First-principles data

| Formula | Symmetry | Case | Method | Remark | Electron affinity χ [eV] | experimental value |
|---|---|---|---|---|---|---|
| AlGaN2 | #156 | (11-20) surface, 9.4 Å thick film | PBE | - | 3.43 | - |
| β-Y2Si2O7 | #12 | (110) surface, 10.8 Å thick film | PBEsol | - | 2.16 | - |
| Al2Ga3As5 | #44 | (100) surface, 6.1 Å thick film | PBE | - | 4.80 | - |
| MgCdHg3S5 | Imm2 | (100) surface, 6.2 Å film | r²SCAN | - | 4.47 | - |
| SnSiGe2 | #160 | (11-20) surface, 8.2 Å slab, dangling bonds saturated with H | PBEsol | - | 3.52 | - |
| diamond cubic Si | Fd-3m | (110) surface, 5.8 Å film, hydrogen-capped | PBEsol | - | 3.44 | - |
| monoclinic HfO2 | #14 | (001) surface, 7.8 Å thick film | HSEsol | doubtful: the cells may differ in a second way, such as a distortion that only some of them made, so their differences needn't come from the stated change | 2.61 | HfO2 (phase not stated): electron affinity = 2.5 eV |
| GaPO4 | #82 | (100) surface, 7.4 Å thick film | HSE06 | - | 4.80 | - |
| Sb2Se3 | #62 | free-standing 2D crystal, thickness of 2 layers | PBE+D3 | - | 4.37 | Sb2Se3 (Pnma): electron affinity = 4.15 eV |
| gamma-TeO2 | - | (001) surface, 8.8 Å thick film | PBE | - | 4.06 | - |
| zinc-blende CdTe | #216 | (110) surface, 6.8 Å thick film | r²SCAN | - | 3.60 | CdTe (F-43m): electron affinity = 4.28 eV |
| CaF2 | - | thin film exposing the (010) face, ≈7 Å thick, F → Br substitution at the outermost F sites | PBE | - | 2.84 | - |
| CdAs | Pbca | (001) surface, 4.1 Å film | PBE | - | 3.53 | - |
| GaIn2N3 | #36 | (100) surface, 15.6 Å thick film | LDA | - | 5.00 | - |
| 4H-Ge | P63/mmc | (0001) surface, 20.0 Å film, hydrogen-capped | LAK | - | 3.93 | - |
| BAlN2 | - | thin film exposing the (11-20) face, roughly 9 angstroms thick, using the ordered phase's crystallographic axes, outermost aluminum atoms replaced by antimony | PBE0@PBE | - | 1.13 | - |
| LiC | #71 | (010) surface, 4.8 Å thick film | r²SCAN | - | 2.31 | - |
| Bi2Te3 | #166 | free-standing 2D crystal, thickness of 3 layers | PBE+D3(BJ) | - | 4.46 | Bi2Te3 (R-3m): electron affinity = 5.2 eV |
| In2ScYN4 | #8 | (010) surface, 8.3 Å thick film | PBE | - | 3.78 | - |
| BiLiCl2Br2 | #65 | free-standing 2D crystal, 1L nanosheet | PBEsol+D3(BJ) | - | 3.74 | - |
| MoWS4 | #8 | free-standing 2D crystal, thickness of 2 layers | PBE+D3(BJ) | doubtful | 4.13 | - |
| WSeTe | - | sheet, under +1.2% of biaxial strain in its plane | PBEsol | doubtful | 4.02 | - |
| Sb4Se3Te3 | Cm | sheet, 1 layer | PBE+D3(BJ) | doubtful | 4.64 | - |
| GeSnO4 | Cmmm | (100) surface, 13.1 Å film | PBE | - | 7.28 | - |
| Sn4MgGeO6 | - | free-standing 2D crystal | PBEsol | doubtful | 2.88 | - |
| Ga4Se3S | #8 | free-standing 2D crystal, thickness of 4 layers | r2SCAN+D3(BJ) | doubtful | 3.64 | - |
| Zn3MgO4 | #156 | (11-20) surface, 6.5 Å thick film | PBE+D3(BJ) | - | 3.60 | - |
| wurtzite InN | P63mc | (11-20) surface, 3.6 Å film | PBE | - | 4.38 | InN (P63mc): electron affinity = 5.8 eV (approximate value) |
| Ga2InP2As | #44 | (100) surface, 6.1 Å thick film | PBE | - | 4.63 | - |
| wurtzite SiC | - | (10-10) surface, 10.7 Å slab, dangling bonds saturated with H | PBE+D3 | - | 2.23 | - |
| MoPBr | - | sheet | PBE | doubtful | 3.25 | - |
| LuKF4 | #166 | (11-20) surface, 5.8 Å thick film | PBEsol | - | 2.03 | - |